crystal; space group; case; theory; remark; formation energy per atom [eV atom⁻¹]; experiment
ordered In₀.₂₅Ga₀.₂₅Al₀.₅P; #6; -; MACE-MPA-0 (machine-learned potential); -; -0.45; -
Al₂LaO₆Y; #123; -; PBE; -; -3.25; -
GaAl2N2As; P21; -; LAK; doubtful: it includes the strain energy of another functional's geometry; -0.80; -
β-trisilicon tetranitride; -; starting from the P63/m structure; r2SCAN; doubtful: it includes the strain energy of another functional's geometry; -1.33; formation enthalpy -828 kJ/mol, or -1.226 eV/atom (powder, 298.15 K, fluorine combustion calorimetry)
Co₂Na₂O₆Se; #12; -; PBE+U; -; -1.49; -
AuBiCuSn; #25; -; PET-OMat-S (machine-learned potential); -; -0.01; -
ordered Rb₀.₅Li₀.₅PbCl₃; #123; -; RPBE; -; -1.27; -
Ga₂GeS₄; #166; -; rev-vdW-DF2; -; -0.56; -
CaIn₂Sn; #123; -; AM05; -; -0.40; -
ordered KTa₀.₅Nb₀.₅O₃; #25; -; PBEsol; -; -2.70; -
AuLiS₂; #58; -; LDA; -; -0.58; -
C₄GePb₃; #160; -; optB88-vdW; -; 1.25; -